Computed values

Q: What does DFT-LDA give for Ag2La [P6/mmm]?
A: The volume is 22.5 Å³/atom.

Task: estimate the DFT (PBE) result for S4SnTa [Cmmm].
Answer: density of states within about 0.2 eV of the Fermi level 0.278 states/eV per atom

Task: estimate the DFT (PBEsol) result for Ge [P63/mmc].
Answer: density of states within about 0.2 eV of the Fermi level 0.448 states/eV per atom

Task: estimate the PET-OMat-S (machine-learned potential) result for Pb11Si [P1].
Answer: bulk modulus 37 GPa

Q: What does DFT (PBEsol) give for Ca4NSbBr2 [I-4m2] (at 1 GPa)?
A: The theoretical smallest direct gap is 1.426 eV.

Q: What does DFT (PBE) give for Mn2AlB2 MAB phase [Cmmm] (+2.4% uniaxial strain along [100], other dimensions held) (remark: doubtful)?
A: The energy relative to the unstrained cell is 6.998 meV/atom.

Q: What does HSE06@PBE give for Ruddlesden-Popper Ba2PbO4 [I4/mmm] (+1.8% shear strain between [001] and [110])?
A: The theoretical band gap is 2.21 eV.
In experiments on unstrained Ba2PbO4 (tetragonal, I4/mmm), the band gap is 1.7 eV (powder).

Task: estimate the DFT (PBEsol) result for AlCHfTa [P63mc] (remark: doubtful: it includes the strain energy of another functional's geometry).
Answer: energy relative to the P-3m1 order with 0% unlike pairs -38.82 meV/atom